Q: What does TASK give for TaRuSb (space group F-43m) (+2.4% uniaxial deformation along [001])?
A: The computed direct band gap is 2.290 eV.

Experiment gives NaCl (Fm-3m) a band gap of 8.5 eV (NaCl structure, approximate value).
Q: What does rev-vdW-DF2 give for B1 NaCl?
A: The computed direct band gap is 5.015 eV.

Q: What does AM05+U give for Cs2SrMgBr6 (space group Fm-3m)?
A: The computed direct band gap is 4.028 eV.

Q: What does DFT (PBEsol) give for Cd2TiSe2S2 (space group Fmm2)?
A: The computed direct band gap is 1.591 eV.

Experimentally, In6P5Sb (alloy, F-43m) has a band gap of 1.03 eV (film, 10 K, fit to optical absorption spectrum).
Task: estimate the hybrid DFT (HSE06) result for In6P5Sb (space group C222).
Answer: computed direct band gap 0.943 eV

Q: What does PBEsol+D3(BJ) give for delafossite CuInO2 (space group R-3m) (shear strain of +3.6% between the [11-20] and [1-100] directions)?
A: The computed direct band gap is 0.748 eV.

Q: What does DSH+SOC give for thortveitite-type Sc2Ge2O7 (biaxially strained by +1.5% in the (100) plane, cell otherwise fixed)?
A: The computed direct band gap is 7.811 eV.

Experiment gives unstrained MgO (Fm-3m) a band gap of 7.8 eV.
Q: What does hybrid DFT (HSE06) give for MgO (space group Fm-3m) (+0.8% uniaxial strain along [110])?
A: The computed direct band gap is 6.447 eV.

Task: estimate the hybrid DFT (HSE06) result for NaBaBO3 (space group C2/m).
Answer: computed direct band gap 5.529 eV

Experimentally, BaSnO3 (cubic perovskite, Pm-3m) has a smallest direct gap of 3.57 eV (single crystal, 300 K, STEM-EELS).
Task: estimate the hybrid DFT (HSE06) result for BaSnO3 (space group Cmcm).
Answer: computed direct band gap 3.602 eV

Task: estimate the DD-RSH-CAM result for PtSSe (space group C2/m) (biaxially strained by +2.4% in the (100) plane, cell otherwise fixed).
Answer: computed direct band gap 1.476 eV

Experiment gives Mg0.25Zn0.75O (alloy, P63mc) a band gap of 3.83 eV (film, optical absorption).
Q: What does hybrid DFT (HSE06) give for ordered Mg0.25Zn0.75O (space group P-4m2) (biaxially strained by +3% in the (001) plane, cell otherwise fixed)?
A: The computed direct band gap is 2.768 eV.

Q: What does HSE06+D3(BJ) give for InSb3SeTe5 (space group R3m) (in the unit cell of BiSb3SeTe5)?
A: The computed direct band gap is 0.579 eV.

Q: What does evGW0@r²SCAN give for NaCaCO3F (space group P-6m2)?
A: The computed direct band gap is 7.150 eV.

Task: estimate the HSE06+D3 result for C2N2 (space group Pbca) (at 3 gigapascals).
Answer: computed direct band gap 5.599 eV

Q: What does LDA (VWN) give for Ba2SSe (space group R-3m) (-2.4% uniaxial strain along [0001])?
A: The computed direct band gap is 2.044 eV.

When Ba3V2O8 (R-3m) at ambient pressure is measured, the band gap is 3.8 eV (powder, diffuse reflectance).
Task: estimate the AM05 result for palmierite-type Ba3V2O8 (at 12 gigapascals).
Answer: computed direct band gap 4.044 eV

Task: estimate the GW (G0W0 from r²SCAN) result for K2TeBr6 (space group I4/m) (in the unit cell of Rb2TeBr6).
Answer: computed direct band gap 4.160 eV

Task: estimate the DFT (PBEsol) result for CuZn2GaTe4 (space group I-42m).
Answer: computed direct band gap 0.698 eV

Q: What does hybrid DFT (HSE06) give for Cs2GeF2Cl4 (space group I4/mmm) (at 1 gigapascals)?
A: The computed direct band gap is 4.391 eV.

Task: estimate the r²SCAN+rVV10 result for YScIn2N4 (space group C2/m) (-2.4% equibiaxial strain in (001)).
Answer: computed direct band gap 2.386 eV

Task: estimate the WC result for ordered Si0.5Ge0.5 (space group P3m1) (at 6 gigapascals).
Answer: computed direct band gap 0.815 eV

Task: estimate the hybrid DFT (HSE06) result for Sr2Sc2O5 (space group P4/mmm) (in the unit cell of Ba2Sc2O5).
Answer: computed direct band gap 3.378 eV

When InP (F-43m) is measured, the band gap is 1.35 eV (cubic (-43m)).
Q: What does hybrid DFT (HSE06) give for zinc-blende InP (space group F-43m)?
A: The computed direct band gap is 1.370 eV.